PET-OMat-S (machine-learned potential) predicts that hexagonal Ni6Si6Zr (P6/mmm) (uniaxial [0001] strain of +0.75%) has a strain-induced change in total energy of 0.688 meV atom⁻¹ and a uniaxial normal stress (compression negative) of 2.503 GPa.
PBE predicts that cubic AsCo5Sb (Fd-3m) has an a of 11.43 Å.
Experimentally, unstrained AlAs (zincblende, F-43m) has a smallest direct gap of 3.03 eV (300 K, excitonic gap, photoluminescence). GW (G0W0 from PBE) gives B3 AlAs (biaxially strained by +1% in the (111) plane) a computed lowest direct band-gap energy E_dir of 2.514 eV.
PET-MAD-S 1.6 (machine-learned potential) predicts that trigonal CdCu3S4 (P3m1) has a V/N of 19.0 A^3/atom.
PET-MAD-S 1.6 (machine-learned potential) predicts that Cd2HgSeTe2 (P3m1) has a V/N of 33.3 A^3/atom.
SevenNet-0 (machine-learned potential) predicts that CdZnSe2 (P3m1) has a V/N of 26.7 A^3/atom.
PBE+D3(BJ) gives orthorhombic Mo3ReS8 (Imm2) (uniaxial [100] strain of +2.4%) a V/N of 17.4 A^3/atom.
PET-OMAD-S (machine-learned potential) predicts that orthorhombic CNNb2 (Imm2) has a total energy with respect to the P4/nmm-ordered phase of -2.724 meV atom⁻¹.
SevenNet-l3i5 (machine-learned potential) gives monoclinic OsSSb (P21/c) (uniaxial ε_[100] = +4.5%, ε_⊥ = 0) a strain-induced change in total energy of 20.27 meV atom⁻¹ and a uniaxial normal stress (compression negative) of 7.331 GPa.
MACE-MPA-0 (machine-learned potential) predicts that TaNbC2 (R-3m) (+0.75% uniaxial strain along [0001]) (remark: without LO-TO splitting) has a highest optical phonon frequency at Γ of 669 cm-1.
PBE gives Ti3CrW2N6 (P-6) (remark: doubtful) a D(E) averaged from about 0.4 eV below to about 0.4 eV above E_F of 0.281 states/eV per atom.
SevenNet-l3i5 (machine-learned potential) predicts that InAg7O4 (P2/m) has a heat of formation of -0.14 eV/atom.
rigid-ion Morse (force field) gives monoclinic MgO2Zn (Pm) (biaxially strained by -1% in the (010) plane) a strain-induced change in total energy of 0.906 meV atom⁻¹ and an avg. in-plane stress (+ = tension) of -1.183 GPa.
WC predicts that hexagonal C2HfSi (P63mc) has an effective mass of electrons of 0.30 mₑ.
PBE predicts that SrAl2NbO6 (R32) has a heat of formation of -2.62 eV/atom.
r2SCAN+rVV10 gives tetragonal O4TiZr (I-4m2) an effective mass of electrons of 0.80 mₑ.
LDA gives orthorhombic Al2N4ScY (Pmm2) a hole effective mass m_h* harmonically averaged over directions of 0.433 mₑ.
SevenNet-l3i5+D3(BJ) (machine-learned potential) gives monoclinic HfNa2O4Zn (C2/m) (+2.4% shear, axes [010] and [100]) a strain-induced change in total energy of 0.994 meV atom⁻¹ and a shear stress of 1.151 GPa.
SevenNet-l3i5 (machine-learned potential) gives Mg5ZnO6 (P2/m) (-2.4% uniaxial strain along [001]) a strain-induced change in total energy of 4.496 meV atom⁻¹ and a uniaxial normal stress (compression negative) of -6.143 GPa.
LDA predicts that tetragonal CdO2Sn (P4/nmm) has a hole effective mass m_h* harmonically averaged over directions of 0.679 mₑ.
SevenNet-0 (machine-learned potential) gives rhombohedral AlBiO3 (R3m) a heat of formation of -2.11 eV/atom.
PBEsol predicts that hexagonal NTa (P63/mmc) (biaxially strained by -1% in the (11-20) plane) has a D(E) averaged from about 0.2 eV below to about 0.2 eV above E_F of 0.167 states/eV per atom and an average Fermi velocity of 4.328 10⁵ m/s.
MACE-MPA-0 (machine-learned potential) gives rock-salt HfC (Fm-3m) (-3% biaxial strain in the (110) plane) a lowest zone-center optical phonon frequency (negative if imaginary) of 403.7 cm-1.
PBEsol gives berthierite (FeS4Sb2) (Pnma) (uniaxial [100] strain of -0.8%) (remark: doubtful) a strain-induced change in total energy of 0.265 meV atom⁻¹ and a uniaxial normal stress (compression negative) of -0.570 GPa.
Experimentally, unstrained O5Ta2 (phase not stated) has a band gap of 3.9 eV. RPBE gives orthorhombic O5Ta2 (Cmmm) (uniaxial [001] strain of +3%) a computed E_g of 1.95 eV.
PBEsol gives tetragonal C2GaMgSc (P-4m2) (remark: without LO-TO splitting) a highest optical phonon frequency at Γ of 532 cm-1.
rev-vdW-DF2 predicts that trigonal GeSc4Te7 (P-3m1) has an effective mass of electrons of 0.61 mₑ.
In the lab, InPt3 (Pm-3m) shows a volume of 15.86 Å³/atom (diffraction). r2SCAN predicts that L12 InPt3 (Pm-3m) has a V/N of 16.2 A^3/atom.
PBEsol gives tetragonal HfO6Sr2Zr (P4/mmm) a heat of formation of -3.42 eV/atom.
Experimentally, CaMoO6Sr2 (P21/c) has a volume of 13.79 Å³/atom (diffraction). PBE predicts that tetragonal CaMoO6Sr2 (I4/m) has a V/N of 14.1 A^3/atom.
optB88-vdW predicts that zinc-blende GaAs (F-43m) (+3% biaxial strain in the (001) plane) has a lowest zone-center optical phonon frequency (negative if imaginary) of 241.0 cm-1.
PBEsol predicts that hexagonal Cu2SeTe (P-6m2) (uniaxial [0001] strain of -0.8%) has an a of 4.010 Å, a lattice parameter c of 5.184 Å, a density of 7.677 g/cc, a ⟨d_NN⟩ of 2.582 Å, a minimum first-shell coordination distance d_min of Te of 2.673 Å and a d_max from Te to its first coordination shell of 2.673 Å.